Computed values

trigonal Hf₂S₆Ti (space group P3̄m1, No. 164), Ti_Hf[0] center, 36-atom cell by PBE+D3(BJ) => theoretical largest eigenvalue gap in the neighborhood of the Fermi level 0.232 eV, theoretical electronic gap between occupied and empty levels 0.232 eV
orthorhombic O₉Pb₃Ti₂Zr (space group Pmm2, No. 25) by PBE => theoretical largest eigenvalue gap in the neighborhood of the Fermi level 2.183 eV, theoretical electronic gap between occupied and empty levels 2.183 eV
Hf2S3Se, sheet by HSE06 => theoretical largest eigenvalue gap in the neighborhood of the Fermi level 1.768 eV, theoretical electronic gap between occupied and empty levels 1.768 eV
n = 2 Ruddlesden–Popper O₇Sr₃Ti₂, V_Ti[0] center, 24-atom cell by HSE06 => theoretical largest eigenvalue gap in the neighborhood of the Fermi level 1.257 eV, theoretical electronic gap between occupied and empty levels 0.000 eV, total spin magnetic moment of the cell 4 Bohr magnetons, highest spin magnetic moment among all atomic sites 0.752 Bohr magnetons [experimental value: undoped O7Sr3Ti2 (I4/mmm): band gap 3.44 eV (powder, 295 K, diffuse reflectance)]
monoclinic Ba₂Hf₃O₉Sr (space group P2/m, No. 10) by HSE06@PBE => theoretical largest eigenvalue gap in the neighborhood of the Fermi level 5.436 eV, theoretical electronic gap between occupied and empty levels 5.436 eV
dolomite C₂CaMgO₆ (space group R3̄, No. 148), Al_C center, 1 in 8 by HSE06@PBE => theoretical largest eigenvalue gap in the neighborhood of the Fermi level 5.317 eV, theoretical electronic gap between occupied and empty levels 1.127 eV, total spin magnetic moment of the cell 1 Bohr magnetons, highest spin magnetic moment among all atomic sites 0.171 Bohr magnetons
rhombohedral ordered Ga₀.₅Al₀.₅N (space group R3m, No. 160), P_N center (next to 1 Al and 3 Ga), 1 in 14 by PBE => theoretical largest eigenvalue gap in the neighborhood of the Fermi level 2.076 eV, theoretical electronic gap between occupied and empty levels 2.076 eV
rhombohedral ordered In₀.₅Ga₀.₅AlO₃ (space group R3, No. 146) by HSE06@PBE => theoretical largest eigenvalue gap in the neighborhood of the Fermi level 4.485 eV, theoretical electronic gap between occupied and empty levels 4.485 eV